First-principles data

Compound & Space group & Method & Incompressibility [GPa] & lab value \\
\hline
YNi2B2C & I4/mmm & DFT (PBEsol) & 200 & bulk modulus = 201.6 GPa (single crystal, 77 K, from ultrasonic single-crystal elastic constants) \\
C15 ZrFe2 & Fd-3m & r2SCAN, Reuss's bound at 300 K & 132 & bulk modulus = 129 GPa (polycrystal, sound velocities) \\